First-principles data

When HfTiTaN3 in P-3m1 (P-3m1 order with 33% unlike pairs) is calculated with MACE-MPA-0 (machine-learned potential), the enthalpy of formation is -1.52 eV/atom. We ran r2SCAN+D3(BJ) on Sb8Se3Te in P3m1 (remark: doubtful) and found that its near-Fermi-level density of states (DOS, window half-width ≈ 0.4 eV) is 0.417 states/eV per atom. When WO3 in Pm-3m is calculated with r2SCAN, the bulk elastic modulus is 256 GPa. In the lab, WO3 (P21/c) shows a bulk modulus of 27 GPa. When SnSiO4 in F-43m (at 1.5 GPa) is calculated with r2SCAN, the calculated smallest direct gap is 3.892 eV. When Na2Hf3Cl8 in R3m is calculated with WC, the calculated smallest direct gap is 0.402 eV. When ordered Ga0.5Al0.5Sb in C2/m ((001)-plane biaxial strain: +2%, cell clamped out of plane) is calculated with revPBE (remark: doubtful: the k-mesh, or the interpolation on it, may be too coarse), the near-Fermi-level density of states (DOS, window half-width ≈ 0.2 eV) is 0.363 states/eV per atom and the Fermi velocity averaged over the Fermi surface is 9.322 10⁵ m/s. We ran PET-OMAD-S (machine-learned potential) on Al2In2PAs2Sb in Pmm2 and found that its cell volume per atom is 26.1 Å3/atom. We ran PBE on MgO2 in Pa-3 (+1% biaxial strain in the (110) plane) and found that its cell volume per atom is 10.0 Å3/atom. We ran LDA on Ir2NiAg2Cu7 in Pmm2 and found that its density ρ is 12.46 g/cc, its mean distance to the closest neighbouring atom is 2.539 Å, its lattice constant a is 3.640 Å, its unit cell dimension b is 3.678 Å, its lattice parameter c is 10.98 Å and its mean distance between the iridium site and the 12 closest atoms is 2.577 Å. When NaCl-type CsI (under biaxial strain of +1.5% in the (001) plane) is calculated with PBE+D3(BJ), the cell volume per atom is 59.1 Å3/atom. Measurements on unstrained CsI (Pm-3m) find a volume of 47.62 Å³/atom (diffraction). We ran PBEsol on Sc2GaAlO6 in P-6m2 (under biaxial strain of -2.4% in the (11-20) plane) (remark: doubtful) and found that its strain energy is 12.20 meV atom⁻¹. When CrNbN2 in P4/mmm is calculated with r2SCAN, the magnetic moment per atom is 0.67 μB/atom. When Cd2ZnSeTe2 in Imm2 is calculated with PBE, the mh* (harmonic average over directions) is 0.133 m₀. We ran PET-OMat-S (machine-learned potential) on Ta2Ru3Ni3 in Pmmm (remark: without LO-TO splitting) and found that its highest Γ-point phonon frequency is 236 1/cm. We ran PBE on MgCu2VO4 in P-6m2 and found that its enthalpy of formation is -1.42 eV/atom. When Mn2PCl in P3m1 is calculated with PBEsol (remark: not the ground state), the enthalpy of formation is -0.08 eV/atom. We ran r2SCAN on K3MnGe2O7 in C2/c and found that its magnetic moment per atom is 0.31 μB/atom. When LiTaO3 in P4/mbm is calculated with PBE, the cell volume per atom is 11.6 Å3/atom. As measured, LiTaO3 (R3c) has a volume of 10.56 Å³/atom (diffraction). When ordered Cd0.25Zn0.75O in Amm2 (under biaxial strain of +3% in the (001) plane) is calculated with PBE, the strain energy is 5.498 meV atom⁻¹ and the mean biaxial stress (tension positive) is 2.175 GPa. We ran PBEsol on ordered Al0.5Ga0.5P in P-4m2 (P-4m2 ordering, 67% unlike pairs) and found that its cell volume per atom is 20.4 Å3/atom. When Ni3Au3Sn2 in Pm is calculated with PBEsol, the cell volume per atom is 15.7 Å3/atom. We ran PET-OMat-S+D3(BJ) (machine-learned potential) on WMoS4 in R3m (+3% biaxial strain in the (0001) plane, other dimensions held) and found that its strain energy is 26.16 meV atom⁻¹ and its mean biaxial stress (tension positive) is 7.585 GPa. When ScGaAl2O6 in Cm is calculated with MACE-MPA-0 (machine-learned potential), the cell volume per atom is 10.2 Å3/atom. We ran PBEsol on NiCoIn in P63/mmc and found that its calculated bandgap is 0.00 eV. When scheelite-type YCrO4 ((001)-plane biaxial strain: +2%, cell clamped out of plane) is calculated with PBE, the magnetic moment per atom is 0.17 μB/atom. When ordered W0.25Mo0.75S2 in P-6m2 (-0.75% axial strain in the [11-20] direction) is calculated with PBE+D3(BJ), the cell volume per atom is 17.2 Å3/atom. We ran GW (G₀W₀@PBE) on ordered GeS0.5Se0.5 in R-3m (under 1 GPa) (remark: doubtful: the gap is so narrow that the bands may be crossed or inverted) and found that its calculated bandgap is 0.04 eV. In the lab, GeS0.5Se0.5 (alloy, Pnma) at ambient pressure shows a band gap of 1.28 eV (optical absorption). We ran PBE on a freestanding sheet of VTe2 (uniaxial strain of +2.25% in the sheet plane, transverse to the shortest primitive vector, no Poisson relaxation) and found that its magnetic moment per atom is 0.34 μB/atom. When ε-Ag2V4O11 is calculated with r2SCAN, the largest local spin magnetic moment μ_spin is 0.000 Bohr magnetons. We ran r2SCAN on Cu2InGaO4 in P2/m and found that its density ρ is 6.325 g/cc, its mean distance to the closest neighbouring atom is 1.900 Å, its lattice constant a is 5.469 Å, its unit cell dimension b is 3.136 Å, its lattice parameter c is 6.043 Å and its conventional unit-cell parameter β is 107.9 deg. When cubic perovskite BaSnO3 is calculated with MACE-MPA-0 (machine-learned potential), the bulk elastic modulus is 133 GPa. When BaSnO3 (Pm-3m) is measured, the bulk modulus is 145.87 GPa (cubic, ceramic, 298 K, about 95% dense, derived from measured E and G). When VTa in P-3m1 is calculated with PBE+D3(BJ)-ATM+SOC, the cell volume per atom is 15.9 Å3/atom.